DFT results

Ag3CuIn2 in Pm (+2.25% shear strain between [001] and [010]) was studied in DFT-LDA, where its DOS within ~0.2 eV of E_F equals 0.258 states/eV per atom, its strain energy E_s equals 1.145 meV atom⁻¹ and its shearing stress (τ) equals 0.834 GPa.
MoN₄TiZr₂ in Pmm2, no. 25 was studied in PET-OMat-S (machine-learned potential) (remark: without LO-TO splitting), where its highest optical phonon frequency at Γ equals 557 cm-1.
Within r2SCAN meta-GGA, BiF₆Tl in R3̄, no. 148 (+1.2% biaxial strain in the (10-10) plane) is found to have a calculated smallest valence-to-conduction band gap at the same k-point of 3.536 eV.
C40 Si₂Ta in P6₄22, no. 181 was studied in r2SCAN meta-GGA (remark: without LO-TO splitting), where its highest optical phonon frequency at Γ equals 409 cm-1.
Pd8Au2AlIn in P-1 was studied in DFT (PBEsol), where its mean atomic volume equals 15.2 A^3/atom.
Within HSE06 hybrid DFT, spinel GeNi₂O₄ (-1% biaxial strain in the (001) plane) is found to have a net spin moment of 0.57 μB per atom.
CdZn3SeTeS2 in Pmm2 was studied in r2SCAN meta-GGA, where its electron band mass equals 0.15 mₑ.
Within DFT (PBEsol), CoGe₂IrLu in I4̄m2, no. 119 is found to have a softest optical mode frequency at q = 0 (negative if unstable) of 92.59 cm-1.
2H-NbSe₂ (+4.5% biaxial strain in the (0001) plane) was studied in DFT-LDA (remark: without LO-TO splitting), where its highest optical phonon frequency at Γ equals 267 cm-1.
Within PET-OMAD-S (machine-learned potential), MgPd2Cu in P4/mmm (remark: doubtful: it relaxed to a cell whose proportions differ from the given one's by over 8%) is found to have a mean atomic volume of 14.1 A^3/atom.
Within DFT (PBEsol), AsBaClSr in R3m, no. 160 is found to have a formation energy of -1.71 eV/atom.
AuF in I4₁/amd, no. 141 was studied in r2SCAN meta-GGA (remark: doubtful), where its reciprocal of the direction-averaged inverse hole effective mass equals 0.590 mₑ.
AsP₂Sc₄Te in Cmmm, no. 65 was studied in DFT (PBEsol) (remark: without LO-TO splitting), where its highest optical phonon frequency at Γ equals 301 cm-1.
Within rMS-RPBEl, N₆NbTa₄V in P6̄, no. 174 is found to have a DOS within ~0.4 eV of E_F of 0.184 states/eV per atom.
Within r2SCAN+D3(BJ)-ATM+SOC, Cu₂GeS₂Te in Imm2, no. 44 (at 12 GPa) is found to have a mean atomic volume of 18.2 A^3/atom.
Within MACE-MPA-0 (machine-learned potential), Ba2MnTeO6 in Fm-3m (+0.75% biaxial strain in the (001) plane) (remark: not the ground state) is found to have a mean atomic volume of 14.7 A^3/atom. Measurements on unstrained Ba2MnTeO6 (Fm-3m) find a volume of 13.91 Å³/atom (diffraction).
Mo₂TaTi in C2/m, no. 12 (on the lattice of TaWMo2) was studied in r2SCAN meta-GGA, where its dimensionless electron–phonon coupling λ_el-ph equals 0.810 and its conduction-electron mean free path at 300 K equals 4.028 nm.
Within DFT-LDA, ReS₃TeV in P3m1, no. 156 is found to have a mean atomic volume of 18.2 A^3/atom.
Mg₂Se₄TeZn₃ in R3m, no. 160 was studied in MVS, where its electron band mass equals 0.20 mₑ.
AsLaNNi₂ in Cmcm, no. 63 was studied in optB86b-vdW, where its DOS within ~0.4 eV of E_F equals 0.701 states/eV per atom.
Al₃GaS₄Te₂ in Cm, no. 8 was studied in SevenNet-0 (machine-learned potential), where its B_0 equals 26 GPa.
AlGaSSe₂ in Cc, no. 9 (-3% biaxial strain in the (001) plane) was studied in r2SCAN meta-GGA, where its softest optical mode frequency at q = 0 (negative if unstable) equals 66.75 cm-1.
VZr in P4/nmm, no. 129 was studied in rev-vdW-DF2, where its DOS within ~0.2 eV of E_F equals 1.179 states/eV per atom and its Fermi velocity averaged over the Fermi surface equals 2.873 10⁵ m/s.
ordered Si₀.₅Ge₀.₅ in Fmmm, no. 69 (at 1 GPa) was studied in PET-OMAD-S (machine-learned potential), where its softest optical mode frequency at q = 0 (negative if unstable) equals 105.9 cm-1.
Ga₃La₂Mg in P4/mmm, no. 123 was studied in r2SCAN meta-GGA, where its formation energy equals -0.48 eV/atom.
Within r2SCAN meta-GGA, AuNiYZn in R3m, no. 160 (+1.5% biaxial strain in the (0001) plane) is found to have a cell parameter a of 4.341 angstrom, a lattice constant c of 13.61 angstrom, a density ρ of 9.194 g/cm³, an average nearest-neighbour interatomic distance of 2.624 angstrom, a smallest first-neighbour distance of nickel of 2.515 angstrom and a longest center-to-vertex distance in the Ni coordination polyhedron of 3.056 angstrom.
Na4OBrI in I4mm was studied in DFT-LDA, where its calculated band gap equals 2.08 eV.
Li2SbTe in Amm2 was studied in DFT (PBEsol) (remark: without LO-TO splitting), where its highest optical phonon frequency at Γ equals 415 cm-1.
Within DFT (PBEsol), As₂RhRuSr in I4̄m2, no. 119 is found to have a softest optical mode frequency at q = 0 (negative if unstable) of 97.02 cm-1, a phonon-limited basal-plane resistivity at 300 K of 42.50 μΩ-cm, a phonon resistivity ρ_ph parallel to c at T = 300 K of 50.38 μΩ-cm, a dimensionless electron–phonon coupling λ_el-ph of 0.479 and a conduction-electron mean free path at 300 K of 4.693 nm.
Within r2SCAN meta-GGA, CdK₂Rb₂Sb₂ in R3̄m, no. 166 is found to have a calculated band gap of 1.08 eV.
Within MACE-MPA-0 (machine-learned potential), Ir₂Mn in Cmmm, no. 65 is found to have a Hill-averaged shear modulus G_H of 158.4 GPa, a Hill-averaged Young's modulus of 390.4 GPa, a Poisson's ratio from the Hill-averaged bulk and shear moduli of 0.232, a polycrystalline longitudinal elastic wave velocity v_l of 5.108 km s⁻¹, an isotropic aggregate V_S of 3.016 km s⁻¹ and an elastic-constant Debye temperature T_D of 413.1 K.
Within DFT (PBEsol), KAgO2 in C2/c (+1.5% biaxial strain in the (001) plane) (remark: without LO-TO splitting) is found to have a highest optical phonon frequency at Γ of 590 cm-1.